DFT results

Q: What does r²SCAN+U+rVV10 give for Mn2NF3 (#216)?
A: The ΔE_f is -1.71 eV per atom.

Q: What does r²SCAN give for BaLaNbO5 (#14)?
A: The calculated band gap is 3.93 eV.

Task: estimate the r²SCAN result for Sc2InN3 (#36).
Answer: D_calc 4.67 g cm⁻³, decomposition energy ΔE_d (compound minus competing phases) 184 meV per atom and energy of cohesion 5.44 eV per atom

Task: estimate the r²SCAN+U result for Cu2CdMn(AsO4)2 (#12).
Answer: D_calc 5.60 g cm⁻³ and decomposition energy ΔE_d (compound minus competing phases) 22 meV per atom

Task: estimate the r²SCAN+rVV10 result for PdIn2GeTe5 (#4).
Answer: ΔE_f -0.31 eV per atom

Q: What does r²SCAN+U give for CrV2O2F4 (#31)?
A: The ΔE_f is -2.80 eV per atom.

Q: What does PBEsol give for orthorhombic chromium(III) nitride (#59)?
A: The bulk modulus is 278 GPa.
In the lab, CrN (Pnma) shows a bulk modulus of 262 GPa (powder, 295 K, synchrotron XRD in a diamond-anvil cell).

Q: What does r²SCAN+rVV10 give for Cu3SnO4 (#58)?
A: The net spin moment is 0.00 μB per atom.

Task: estimate the PBEsol+DMFT at 600 K with a fixed double counting result for V3Mn (#166) (double counting: fixed, bands: pbesol, kelvin: 600).
Answer: share of the density of states projected onto magnetic ions at the poorer gap edge in dynamical mean-field theory (0 if there is no gap or a wide band sets it) 0.00 % and DMFT average long-lived local moment per Mn atom 0.22 μ_B

Task: estimate the PBEsol result for MAX-phase chromium germanium carbide (remark: the magnetic order is undecided).
Answer: maximum on-site magnetic moment 0.47 μ_B, volume magnetization μ_0M 0.00 T, abs(P(E_F)) 0.00 % and FM stabilisation energy against the most favourable competing order -3 meV per magnetic atom

Task: estimate the PBEsol result for Au5Ge3F (#1).
Answer: net spin moment 0.00 μB per atom

Task: estimate the r²SCAN result for V3Mn2Fe (#6) (remark: the magnetic order is undecided).
Answer: net spin moment 0.38 μB per atom